In experiments on MnB2 (P6/mmm), the band gap is 0 eV (a metal, no gap).
Task: estimate the HISS result for orthorhombic manganese diboride [Cmmm, No. 65] (remark: not the ground state; doubtful: it relaxed to a cell whose proportions differ from the given one's by over 8%).
Answer: calculated energy gap 0.00 eV

Task: estimate the optB88-vdW result for orthorhombic PtTe5 [Cmmm, No. 65] (at 3 GPa).
Answer: calculated energy gap 0.00 eV

Task: estimate the HSE06 result for tetragonal HfIr5Al4 [P4/mmm, No. 123].
Answer: calculated energy gap 0.00 eV

When unstrained Sr2CuO3 (Immm) is measured, the optical gap is 1.5 eV (roughly, the absorption edge, at an unstated temperature).
Q: What does HSE06 give for orthorhombic distrontium cuprate [Immm, No. 71] ((010) biaxial strain, ε∥ = +2%, ε⊥ = 0)?
A: The calculated energy gap is 0.00 eV.

Q: What does HSE06 give for tetragonal TaPt8 [I4/mmm, No. 139] (+1.6% uniaxial deformation along [100])?
A: The calculated energy gap is 0.00 eV.

Task: estimate the HSE06 result for orthorhombic Pt4AgTi4Cu [Pmm2, No. 25].
Answer: calculated energy gap 0.00 eV

Q: What does TASK give for tetragonal Rb2CdZrO4 [I-4, No. 82]?
A: The calculated energy gap is 4.82 eV.

Task: estimate the r2SCAN result for orthorhombic Mo2TaNbC4 [Pmmm, No. 47].
Answer: calculated energy gap 0.00 eV

Task: estimate the DD-r2SCANH result for tetragonal HZO [I-4m2, No. 119] ((001) plane strained biaxially by +1.5%).
Answer: calculated energy gap 6.47 eV

Task: estimate the GFN1-xTB (tight binding) result for 3R-molybdenum disulphide [R3m, No. 160] (at 4 GPa) (remark: doubtful: it relaxed to a cell whose proportions differ from the given one's by over 8%).
Answer: calculated energy gap 1.21 eV

Task: estimate the SCAN result for hexagonal NiCu [P-6m2, No. 187] (at the lattice parameters of PdCu).
Answer: calculated energy gap 0.00 eV

Task: estimate the PBEsol result for orthorhombic HfSc3Ir2 [Fmm2, No. 42] (at the lattice parameters of HfSc3Co2).
Answer: calculated energy gap 0.00 eV

When Al0.2Ga0.8Sb (alloy, F-43m) is measured, the band gap is 0.94 eV (300 K, cast ingot, p-type 8.6e17 to 2.8e18 cm-3, optical).
Task: estimate the DD-r2SCANH result for tetragonal Ga4AlSb5 [I-4m2, No. 119].
Answer: calculated energy gap 0.91 eV

Q: What does HSE06 give for GaAl3N2As2 [P3m1]?
A: The calculated energy gap is 0.00 eV.

Q: What does MGGAC give for monoclinic Y3Ag4InS8 [C2/m, No. 12]?
A: The calculated energy gap is 1.90 eV.

Task: estimate the ωB97X result for hexagonal CsAgTe [P-6m2, No. 187].
Answer: calculated energy gap 5.30 eV

Task: estimate the evGW0@r2SCAN result for tetragonal ScCuTe2 [P-42_1m, No. 113].
Answer: calculated energy gap 1.08 eV

Task: estimate the MS2 result for ZrPdGe [F-43m] (on the lattice of TiPdGe).
Answer: calculated energy gap 0.78 eV

Q: What does HSE12s give for hexagonal BaSrMg4Ag6 [P6/mmm, No. 191]?
A: The calculated energy gap is 0.00 eV.

Measurements on unstrained WP (B31, Pnma) find a band gap of 0 eV (a metal, no gap).
Task: estimate the r2SCAN-L result for orthorhombic tungsten phosphide ((010) biaxial strain, ε∥ = +2%, ε⊥ = 0).
Answer: calculated energy gap 0.00 eV

Task: estimate the RS-DDH result for rhombohedral Li5HF4 [R-3m, No. 166] ((0001) plane strained biaxially by +3%).
Answer: calculated energy gap 8.64 eV

Task: estimate the LDA result for monoclinic LuInSi2O7 [C2, No. 5].
Answer: calculated energy gap 3.47 eV

Task: estimate the evGW0@r2SCAN result for orthorhombic ScGa2AlN4 [Cmmm, No. 65] ((010) plane strained biaxially by +1%).
Answer: calculated energy gap 1.45 eV

Task: estimate the rVV10 result for WMo3SSe7 [P3m1] (at 6 GPa).
Answer: calculated energy gap 0.41 eV

Task: estimate the r2SCAN+D3(BJ) result for monoclinic Sc6In3PN2 [C2/m, No. 12].
Answer: calculated energy gap 0.00 eV

Q: What does HSE06 give for monoclinic BaSrHfPtO6 [Cm, No. 8]?
A: The calculated energy gap is 3.50 eV.

Task: estimate the HSE06 result for Pt8AgAu [P2/m].
Answer: calculated energy gap 0.00 eV

Q: What does HSE06 give for orthorhombic LaYMo2N6 [Amm2, No. 38]?
A: The calculated energy gap is 1.68 eV.

Q: What does r2SCAN+D3(BJ) give for trigonal PtSeTe [P-3m1, No. 164] (-1.5% uniaxial deformation along [1-100])?
A: The calculated energy gap is 0.00 eV.

Task: estimate the LDA result for monoclinic Pb2CdSn3Te6 [C2/m, No. 12].
Answer: calculated energy gap 0.00 eV

Q: What does HSE06+D3(BJ) give for HfMoS3Te [P3m1] (at 0.5 GPa)?
A: The calculated energy gap is 0.00 eV.

Task: estimate the optPBE-vdW result for cubic Ti6PdCu [Pm-3, No. 200].
Answer: calculated energy gap 0.00 eV